Calculated properties

According to DFT (LDA), a sheet of HfTaS2Te2 (+1% biaxial strain in its plane) has a density of electronic states g(E) within roughly 0.2 eV on either side of the Fermi level of 0.523 states/eV per atom, a strain energy per atom of 1.496 meV atom⁻¹ and an average in-plane stress (tensile positive) of 0.781 N/m.
According to RPBE+D3, ordered AlP0.5As0.5 (Cm, no. 8) (remark: doubtful: it includes the strain energy of another functional's geometry) has a heat of formation of -0.6 eV per atom.
According to GW (G0W0@PBE), GeHfO4 (Cmmm) has a theoretical bandgap of 3.4 eV.
According to PET-MAD-S 1.6+D3(BJ) (machine-learned potential), CsRbMg2Cl6 (P-6m2) has a cell volume per atom of 27 Å3/atom.
According to DFT-PBEsol, Lu2CoIn3 (P63/mmc) (+2.4% uniaxial strain along [0001]) has an average transverse strain of -0.558 %.
At the DFT-PBEsol level, Fe3Co2Pd (Cmmm, no. 65) (lattice fixed to that of Fe3Co2Ni) shows a density of electronic states g(E) within roughly 0.2 eV on either side of the Fermi level of 1.020 states/eV per atom, a spin polarisation of the electronic states near the Fermi level of -73.25 % and a maximum spin magnetic moment on a single atom of 2.788 μ_B.
According to DFT (LDA), PbMgSeTe (P3m1, no. 156) (under 3 GPa) has a cell volume per atom of 31 Å3/atom.
At the DFT-PBEsol level, Ca2Nb2O7 (Fd-3m, no. 227) (biaxially strained by -1% in the (110) plane) shows a theoretical min. direct gap of 1.686 eV.
At the PET-OMat-S (machine-learned potential) level, CaMgTa2N4 (I-4m2, no. 119) (-2.25% biaxial (001) strain at constant perpendicular cell length) shows a strain energy per atom of 23.38 meV atom⁻¹ and an avg. in-plane stress (+ = tension) of -15.93 GPa.
According to r²SCAN+D3(BJ), Sb2Te3 (R-3m, no. 166) (biaxially strained by -1% in the (0001) plane) has a strain energy per atom of 1.626 meV atom⁻¹ and an avg. in-plane stress (+ = tension) of -0.790 GPa.
At the DFT-PBE level, TbLa3V8As8 (P4/mmm, no. 123) shows a heat of formation of -0.8 eV per atom.
At the DFT-PBE level, Tl2Cd2CuO6 (I4/mmm, no. 139) shows a volumetric mass density of 8.498 g/cm³, an average nearest-neighbor distance ⟨dNN⟩ of 2.100 Å, a lattice parameter a of 3.683 Å, a c-axis length of 22.85 Å and a mean distance d_avg of the 13 nearest atoms from the Cd site of 2.793 Å.
At the PET-MAD-S 1.6 (machine-learned potential) level, β-Si3N4 (P63/m, no. 176) shows a cell volume per atom of 10 Å3/atom. Measurements on it find a volume of 10.39 Å³/atom (150 K, diffraction).
At the DFT-PBEsol level, Ta4OsFe2Ir (R-3m) (-2.4% uniaxial strain along [0001]) shows a density of electronic states g(E) within roughly 0.2 eV on either side of the Fermi level of 0.823 states/eV per atom, a spin polarisation of the electronic states near the Fermi level of 27.85 %, a maximum spin magnetic moment on a single atom of 1.689 μ_B, a strain energy per atom of 6.900 meV atom⁻¹ and a uniaxial stress (+ tensile, − compressive) of -6.310 GPa.
At the PBE0@PBE level, an atomically thin sheet of MoS2 (uniaxial ε = +1% along the shortest lattice translation) shows an EA of 3.7 eV.
At the DFT-PBEsol level, Mn2Cu3 (I4/mmm, no. 139) (+0.5% [100] uniaxial strain) shows a density of electronic states g(E) within roughly 0.2 eV on either side of the Fermi level of 0.629 states/eV per atom, a spin polarisation of the electronic states near the Fermi level of -42.12 %, a maximum spin magnetic moment on a single atom of 3.452 μ_B, a strain energy per atom of 0.005 meV atom⁻¹ and a uniaxial stress (+ tensile, − compressive) of -0.015 GPa.